HSE06 predicts that the (001) surface of Co2SnGe (space group P21/c) (5.4 Å film) has a density of states within about 0.2 eV of the Fermi level of 0.187 states/eV per atom, a spin polarisation near the Fermi level of 76.93 % and a largest spin moment on one atom of 1.972 μB. SCAN+rVV10 gives a molybdenum-on-aluminum substitution in cubic AlP (1 out of 27) (remark: doubtful: it includes the strain energy of another functional's geometry) a substitution energy of 3.3 eV. r²SCAN gives Pb substituting for Sb (4-fold site) in LaCu2Sb2 (space group Cmme) (1 in 12) a substitution energy of 0.3 eV. PBEsol predicts that the (100) RbNa2TaSe4 surface (space group I-42m) (t_film = 7.5 Å) has a surface energy of 0.2 J/m². PBEsol predicts that the (010) Sc4N2Se3 surface (space group C2/m) (t_film = 5.5 Å) has an electron affinity of 3.8 eV. r²SCAN gives the (10-10) TiMo2 surface (space group P-3m1) (t_film = 7.6 Å) a surface energy of 2.9 J/m². r²SCAN gives the (100) surface of Ga2BN3 (space group Imm2) (8.8 Å film) a mean distance to the nearest neighbour of 1.659 Å, a distance between the film's outermost nuclei of 7.410 Å and a shortest distance between two atoms of 1.455 Å. HISS gives the (101) Fe5Co3Pt2 surface (space group P4/mmm) (t_film = 10.8 Å) a density of states within about 0.2 eV of the Fermi level of 0.206 states/eV per atom, a spin polarisation near the Fermi level of -2.15 % and a largest spin moment on one atom of 3.501 μB. WC predicts that the (110) Na2AgCl3 surface (space group I4/mmm) (t_film = 11.1 Å) has a theoretical smallest direct gap of 2.623 eV. PET-OMAD-S (machine-learned potential) predicts that Ba4Pt4Ga6SnPb (space group P1) has a bulk modulus of 56 GPa. LAK gives SrPbZr3O8 (space group Cm) a theoretical band gap of 4.1 eV. When InTe (Fm-3m) is measured, the volume is 29.22 Å³/atom (diffraction). MACE-MPA-0 (machine-learned potential) gives InTe (space group I4/mcm) a volume of 34 Å³ per atom. PBEsol predicts that a silicon-on-gallium substitution in Sc3Ga (space group Pm-3m) (12.5% Si-doped) has a density of states within about 0.4 eV of the Fermi level of 1.296 states/eV per atom. RS-DDH gives MgC2 (space group P42/mnm) a theoretical widest gap near the Fermi level of 4.435 eV and a theoretical gap between filled and empty levels of 4.435 eV. HSE06 predicts that a neutral antimony antisite on the palladium site (site 2 of 3) in Sr3Pd4Sb4 (space group Pmmm) (33-site supercell) has a density of states within about 0.4 eV of the Fermi level of 0.306 states/eV per atom. LDA gives a (001)-oriented film of Ta3Mo4 (around 11 Å thick, {100} surface in the parent cubic setting) a density of states within about 0.2 eV of the Fermi level of 1.542 states/eV per atom. HSE06 predicts that an arsenic-on-phosphorus substitution in wurtzite-derived Mg2PN3 (25% As-doped) has a lattice constant a of 9.764 Å, a lattice constant b of 5.666 Å, a lattice constant c of 4.788 Å, a mean distance from the doped site to its 4 nearest neighbours of 1.776 Å and a change in volume per atom of 2.704 %. PBEsol predicts that a neutral vacancy on the silicon sublattice (site 5 of 9) in Sn2GeSi9 (space group Pmm2) (relative to the pure elements, supercell of 48 atoms) has a formation energy of 2.8 eV. PBEsol predicts that the (11-20) surface of Al4N3P (space group P3m1) (8.2 Å film) has a surface energy of 1.0 J/m². PBEsol0 predicts that a sulfur-on-selenium substitution in BeAg2GeSe4 (space group I-4) (1 out of 16) has a theoretical widest gap near the Fermi level of 2.296 eV and a theoretical gap between filled and empty levels of 2.296 eV. r²SCAN gives the (100) Hf2Zr3Rh3 surface (space group Immm) (t_film = 8.5 Å) a mean distance to the nearest neighbour of 2.628 Å, a distance between the film's outermost nuclei of 6.872 Å and a shortest distance between two atoms of 2.503 Å. PBEsol predicts that Rh3Sn4 (space group P-1) has a density of states within about 0.4 eV of the Fermi level of 0.535 states/eV per atom. PET-OMat-S+D3(BJ) (machine-learned potential) gives an indium-on-mercury substitution in Ag2HgSnSSe3 (space group Cm) (1 out of 4) a substitution energy of -0.7 eV. r²SCAN gives Ta substituting for Ca in CaCuO2 (space group P4/mmm) (1 in 8) (remark: doubtful: the result may have an error that comes from the set-up or the analysis) a mean distance from the doped site to its 8 nearest neighbours of 2.197 Å.